We ran PBE on monoclinic ZnMnMgN₃ (space group Cc) (ε_biax = +2.4% in the (100) plane) and found that its volume is 12.1 Å³ per atom.
When cubic BiCoZr (space group F-43m) is calculated with PET-OMat-S (machine-learned potential), the volume is 20.1 Å³ per atom.
When orthorhombic CuIrMn₂ (space group Pmmm) (under uniaxial strain of +2.4% in the [100] direction) is calculated with PBE, the density of states within about 0.4 eV of the Fermi level is 0.673 states/eV per atom, the largest spin moment on one atom is 3.070 μB, the energy relative to the unstrained cell is 4.802 meV/atom and the uniaxial stress, positive in tension is 4.826 GPa.
We ran r2SCAN on orthorhombic Pt₂Ge (space group Pnma) (remark: doubtful: it includes the strain energy of another functional's geometry) and found that its energy of formation is -0.35 eV per atom.
We ran SevenNet-0 (machine-learned potential) on tetragonal InBP₂ (space group P-4m2) (ε_biax = +1% in the (001) plane) and found that its lowest optical phonon at the zone centre (negative if imaginary) is 134.7 cm⁻¹.
When hexagonal ordered W₀.₇₅Mo₀.₂₅Se₂ (space group P-6m2) (uniaxially strained by +3% along [11-20], zero transverse strain) is calculated with r2SCAN+rVV10, the theoretical smallest direct gap is 1.212 eV.
We ran PBEsol on Zn3STe2 (space group P3m1) and found that its elastic constant C13 is 33.57 GPa, its elastic constant C33 is 106.3 GPa, its elastic constant C44 is 22.29 GPa, its Poisson's ratio (Hill average) is 0.302, its longitudinal speed of sound in a polycrystal is 4.099 km/s and its transverse speed of sound in a polycrystal is 2.184 km/s.
When tetragonal Sm₂EuSe₄ (space group I-42d) is calculated with PBE+U, the energy of formation is -2.20 eV per atom.
We ran GFN1-xTB (tight binding) on trigonal ordered Si₀.₂₅Ge₀.₇₅ (space group P3m1) (ε_biax = +0.75% in the (0001) plane) and found that its volume is 24.0 Å³ per atom.
We ran r2SCAN on cubic PZO (space group Pm-3m) and found that its shear modulus (Hill average) is 85.79 GPa, its Young's modulus (Hill average) is 220.7 GPa, its elastic constant C11 is 331.5 GPa, its elastic constant C12 is 92.24 GPa and its elastic constant C44 is 68.50 GPa. In the lab, it shows a C11 of 180 GPa (cubic perovskite, single crystal, paraelectric phase, just above Tc, slightly clamped, Brillouin light scattering) and a C44 of 71.3 GPa (cubic perovskite, single crystal, paraelectric phase, about 151 K above the antiferroelectric transition, Brillouin light scattering).
We ran PBE on monoclinic TiSi₂O₆ (space group C2) (ε_biax = +2% in the (100) plane) and found that its theoretical smallest direct gap is 4.340 eV.
We ran PBE0@PBE on rhombohedral ordered Al₀.₅In₁.₅O₃ (space group R3) and found that its theoretical band gap is 3.75 eV.
We ran PBE+D3(BJ) on Ti5AlI2 (space group I4/mmm) (-3% uniaxial strain along [001]) and found that its lattice constant a is 3.932 Å, its lattice constant c is 21.35 Å, its density is 5.233 g/cm³, its mean distance to the nearest neighbour is 2.799 Å, its shortest distance from I to its first shell of neighbours is 2.856 Å and its longest distance from I to its first shell of neighbours is 2.856 Å.
When hexagonal AlY₂N₃ (space group P6₃mc) (same cell size and shape as In₂AlN₃) is calculated with PBEsol, the shear modulus (Hill average) is 14.37 GPa, the Young's modulus (Hill average) is 42.06 GPa, the elastic constant C11 is 226.3 GPa, the elastic constant C12 is 163.7 GPa and the elastic constant C13 is 173.1 GPa.
We ran PBE on hexagonal VTa₂N₃ (space group P-6) (same cell size and shape as Ta₂NbN₃) and found that its resistivity times mean free path, ρλ (along c) is 34.34 10⁻¹⁶ Ω m².
We ran PBEsol on cubic Sc₃BTl (space group Pm-3m) (remark: doubtful: differences from other cells or methods may come from unequal k-meshes, smearings or other settings) and found that its bulk modulus is 83 GPa.
When orthorhombic CoRb₂Se₂ (space group Ibam) is calculated with MACE-MPA-0 (machine-learned potential) (remark: not the ground state), the volume is 32.7 Å³ per atom.
When trigonal Na₂SO (space group P31m) is calculated with LDA (remark: doubtful: it includes the strain energy of another functional's geometry), the energy of formation is -1.18 eV per atom.
When rhombohedral ordered Cd₀.₆Zn₀.₄S (space group R3m) (under uniaxial strain of -1% in the [11-20] direction) is calculated with Stillinger-Weber (force field), the volume is 22.5 Å³ per atom.
When willemite-II silicon nitride (space group I-43d) (+1.12% [001]/[110] shear strain) is calculated with HSE06@PBE, the theoretical smallest direct gap is 5.598 eV. Experiment gives unstrained Si3N4 (Fd-3m) a band gap of 5.05 eV.
When SnSiGe2 (space group I-42d) (-3% biaxial strain in the (001) plane) is calculated with PBE, the volume is 24.7 Å³ per atom.
We ran PET-MAD-S 1.6 (machine-learned potential) on IrPd2NiGe2 (space group P-4m2) (-0.8% uniaxial strain along [001]) and found that its volume is 14.5 Å³ per atom.
When orthorhombic W₃NbS₈ (space group Imm2) (ε_biax = -3% in the (010) plane) is calculated with GFN1-xTB (tight binding), the volume is 16.0 Å³ per atom.
When monoclinic Ga₉NiRh (space group Pc) is calculated with PBE, the energy of formation is -0.25 eV per atom.
We ran SevenNet-l3i5 (machine-learned potential) on rhombohedral AlAgSTe (space group R3m) and found that its volume is 21.3 Å³ per atom.
When rhombohedral Co₂Mn₃O₅ (space group R-3m) is calculated with CHGNet 0.3.0 (machine-learned potential), the volume is 10.7 Å³ per atom.
We ran rSCAN on trigonal K₂BiAsSnS₆ (space group P3) (ε_biax = +1% in the (0001) plane) and found that its theoretical smallest direct gap is 1.719 eV.
We ran rSCAN on CsCl-type OsTi and found that its volume is 14.6 Å³ per atom. Experimentally, OsTi (Pm-3m) has a volume of 14.47 Å³/atom (diffraction).
When monoclinic AlSc₂Y₃N₆ (space group Cm) is calculated with r2SCAN, the volume is 12.7 Å³ per atom.
We ran r2SCAN+rVV10 on rhombohedral AlCr₂VO₆ (space group R3) (remark: not the ground state) and found that its largest spin moment on one atom is 2.473 μB.
We ran PBEsol on rhombohedral AuNiMn₂Sb₂ (space group R3m) and found that its density of states within about 0.2 eV of the Fermi level is 0.286 states/eV per atom, its spin polarisation near the Fermi level is 24.39 % and its largest spin moment on one atom is 3.861 μB.
We ran PBE+D3 on NaCl-type potassium bromide (external pressure of 2 GPa) and found that its volume is 33.6 Å³ per atom. Experimentally, KBr (Fm-3m) at ambient pressure has a volume of 35.69 Å³/atom (diffraction).